* CoMnPN<sub>3</sub> [P2<sub>1</sub>, monoclinic]: r2SCAN+rVV10 V/N 10.5 Å³/atom
* ZrPtSn [F-43m]: DFT (r2SCAN) V/N 21.6 Å³/atom
* Sc<sub>2</sub>(BO<sub>3</sub>)F<sub>3</sub> [R32, rhombohedral]: hybrid DFT (HSE06) V/N 11.3 Å³/atom
* WIr [P4/mmm, tetragonal]: DFT (r2SCAN) V/N 14.9 Å³/atom [experiment: WIr (Pmma): volume = 14.78 Å³/atom (diffraction)]
* Re<sub>3</sub>Se<sub>4</sub>Cl [P-1, triclinic]: r2SCAN+rVV10 V/N 22.2 Å³/atom
* inverse perovskite Sc<sub>3</sub>InC: r2SCAN+rVV10 V/N 18.6 Å³/atom
* YGaTe<sub>2</sub> [R-3m, rhombohedral]: r2SCAN+D4 V/N 30.8 Å³/atom
* Cr<sub>3</sub>TeCl<sub>7</sub> [P3m1, trigonal]: r2SCAN+rVV10 V/N 23.5 Å³/atom
* Zr<sub>3</sub>Ni<sub>2</sub>RhAl<sub>3</sub> [P-62m, hexagonal]: DFT (r2SCAN) V/N 16.4 Å³/atom
* BaSrMn3As4 [Imm2]: DFT (r2SCAN) V/N 23.5 Å³/atom
* Na<sub>2</sub>CoO<sub>3</sub> [Cmc2<sub>1</sub>, orthorhombic]: r2SCAN+U V/N 14.0 Å³/atom
* Cs<sub>2</sub>PbSn [C2/c, monoclinic]: r2SCAN+rVV10 V/N 48.0 Å³/atom
* ScMgIn [F-43m, cubic]: DFT (r2SCAN) V/N 26.0 Å³/atom
* Ba2GaSbO6 [Fm-3m]: DFT (r2SCAN) V/N 13.1 Å³/atom
* NaCaP [F-43m, cubic]: r2SCANh V/N 25.7 Å³/atom
* AuIn [P63/mmc]: DFT (r2SCAN) V/N 22.3 Å³/atom
* HgNiF<sub>6</sub> [R-3, rhombohedral]: r2SCAN+U V/N 12.6 Å³/atom
* LiGeN [P3m1, trigonal]: vdW-DF-cx V/N 12.1 Å³/atom
* VFe2Ru [F-43m]: DFT (r2SCAN) V/N 12.7 Å³/atom
* NaAlH<sub>4</sub> [P-1, triclinic]: DFT-PBE V/N 17.1 Å³/atom [experiment: NaAlH4 (I41/a): volume = 11.92 Å³/atom (diffraction)]
* TlLuS<sub>2</sub> [R-3m, rhombohedral]: r2SCAN+rVV10 V/N 24.6 Å³/atom
* KAsF6 [R-3]: DFT (r2SCAN) V/N 13.8 Å³/atom [experiment: volume = 14.17 Å³/atom (291 K, diffraction)]
* KGdSnTe<sub>4</sub> [P2<sub>1</sub>, monoclinic]: r2SCAN+rVV10 V/N 36.4 Å³/atom
* RbCr<sub>2</sub>F<sub>6</sub> [F222, orthorhombic]: r2SCAN+U V/N 17.6 Å³/atom